PET-OMat-S (machine-learned potential) run on SiGe7 (Pmm2) finished: heat of formation = 0.0 eV/atom
optB88-vdW run on hexagonal close-packed Y finished: cell volume per atom = 32 A^3/atom; vs experiment: volume 33.79 Å³/atom (diffraction)
PET-OMat-S+D3(BJ) (machine-learned potential) run on Y6ScGaN8 (C2/m), -1.5% uniaxial strain along [010] finished: cell volume per atom = 13 A^3/atom
GFN1-xTB (tight binding) run on ordered InP0.5As0.5 (P-4m2) finished: bulk modulus K = 60 GPa
LDA run on Pb2HfSnO6 (P4/mmm) (remark: doubtful) finished: directionally averaged hole effective mass (harmonic mean) = 0.473 m0
GGA-PBEsol run on AlInGa2Zn2O8 (Pm), -1.5% uniaxial strain along [100] finished: lattice parameter a = 5.518 Å, unit-cell edge length b = 3.235 Å, cell length c = 8.746 Å, crystallographic density Dx = 5.864 g/cm^3, nearest-neighbor distance averaged over all atoms = 1.934 Å, minimum distance from O to its nearest neighbors = 1.845 Å
MEAM (force field) run on MnFeCo2Ni4 (Pmm2), -2% uniaxial strain along [100] finished: cell volume per atom = 11 A^3/atom
GGA-PBEsol run on HfN (P63/mmc) (remark: doubtful) finished: average band velocity magnitude at EF = 5.057 10⁵ m/s